First-principles data

compound, space group, case, lab value, functional, remark, result
rhombohedral Al4C3, -, +2.4% (11-20) biaxial strain, -, r2SCAN, doubtful, electron effective mass m* 0.35 m0
Ga3InSe3S, P3m1, external pressure of 4.5 GPa, -, r2SCAN+D3(BJ), -, electron effective mass m* 0.55 m0
Ru2WTa, Pmmm, -, -, PET-OMat-S (machine-learned potential), -, lowest q = 0 optical phonon frequency ν_opt (minus sign if imaginary) 62.80 cm^-1
ZrTi2PbS6, P4/mmm, -, -, PBE, -, density 4.804 g cm⁻³; mean nearest-neighbour distance 2.540 Å; lattice constant a 4.499 Å; c lattice constant 10.02 Å; Zr-site bond length averaged over the 12 nearest neighbours 2.986 Å
2H graphite (C), -, +1.12% shear deformation between [1-100] and [11-20], -, vdW-DF-cx, -, energy difference ΔE with respect to the unstrained lattice 1.438 meV atom⁻¹; shear stress component 4.818 GPa
LaScAl2O6, Fm-3m, -, -, PBEsol, without LO-TO splitting, highest optical phonon frequency at Γ 845 cm^-1
KNaCl2, P-3m1, +0.75% biaxial strain in the (0001) plane, -, PBE0, -, computed energy band gap 7.0 eV
bixbyite Sc2O3, -, -, "density 3.86 g/cm³ (cubic, 293 K), a = 9.79 Å (D5_3 (bixbyite type))", PBE, -, density 3.761 g cm⁻³; mean nearest-neighbour distance 2.104 Å; lattice constant a 9.914 Å; Sc-site bond length averaged over the 6 nearest neighbours 2.136 Å
Ni2YB2C, I4/mmm, +1% (001) biaxial strain, "unstrained Ni2YB2C (I4/mmm): a = 3.528, c = 10.546 Å (polycrystal, X-ray diffraction)", PBE, -, lattice constant a 3.580 Å; c lattice constant 10.30 Å; density 6.037 g cm⁻³; mean nearest-neighbour distance 1.866 Å; shortest Y–neighbor distance in the first coordination shell 2.531 Å; longest Y bond length in the first coordination shell 2.531 Å
L12 Zn3Nb, Pm-3m, -, -, MACE-MPA-0 (machine-learned potential), -, Voigt–Reuss–Hill shear modulus 88.21 GPa; Young's modulus (Voigt–Reuss–Hill average) 225.3 GPa; stiffness matrix element C11 245.8 GPa; stiffness matrix element C12 129.6 GPa; stiffness matrix element C44 116.7 GPa; ν_VRH 0.277
Co3Fe5, Cmmm, "(001) biaxial strain, ε_∥ = +1.5%, ε_⊥ = 0", -, SevenNet-0 (machine-learned potential), doubtful: it relaxed to a cell whose proportions differ from the given one's by over 8%, energy difference ΔE with respect to the unstrained lattice 4.395 meV atom⁻¹; average in-plane stress (σ_xx + σ_yy)/2 (tensile > 0) 4.411 GPa
Fe4TbCa6Sb13, P4/m, -, -, PBE, -, atomic volume 25 Å³ per atom